Experiment gives unstrained KTaO3 (Pm-3m) a volume of 12.69 Å³/atom (298 K, diffraction). We ran MACE-MPA-0 (machine-learned potential) on KTaO3 (Pm-3m, cubic) (-1% isotropic strain within the (110) plane) and found that its average volume per atom is 12.9 Å³/atom. When Sc3PdNi2 (P4/mmm) is calculated with vdW-DF3-opt1, the average volume per atom is 15.9 Å³/atom. When MnRhCoAl (F-43m, cubic) is calculated with r2SCAN+rVV10, the average volume per atom is 12.5 Å³/atom. We ran vdW-DF-cx on WMoS4 (Cm, monoclinic) and found that its average volume per atom is 17.7 Å³/atom.